DFT results

With SevenNet-0 (machine-learned potential), we obtain for tetragonal LaYAl$_2$O$_6$ [I$\bar{4}$2m, #121] (under uniaxial strain of -1.2% in the [110] direction) a volume of 10.7 Å3/atom.
Calculations on NaCl-type indium(II) telluride with MACE-MPA-0 (machine-learned potential) yield a volume of 31.2 Å3/atom. Experiment gives it a volume of 29.22 Å³/atom (diffraction).
Calculations on orthorhombic ordered Zr$_{0.5}$Ti$_{0.5}$O$_2$ [Cmmm, #65] ((001) in-plane biaxial strain of -0.5%) with PET-OMAD-S+D3(BJ) (machine-learned potential) yield a volume of 11.3 Å3/atom.
With MACE-MPA-0+D3(BJ) (machine-learned potential), we obtain for rhombohedral BiAlO$_3$ [R32, #155] a volume of 12.2 Å3/atom.
Calculations on purple plague (AuAl2) [Fm-3m] with DFT (PBEsol) yield a volume of 18.0 Å3/atom. When it is measured, the volume is 18.00 Å³/atom (diffraction).
With rev-vdW-DF2, we obtain for GeSb2Se2Te2 [R3m] a volume of 28.5 Å3/atom.
With DFT (PBEsol), we obtain for GeTiO4 [P63mc] a volume of 22.6 Å3/atom.
With GFN1-xTB (tight binding), we obtain for SnSi3 [R3m] a volume of 24.1 Å3/atom.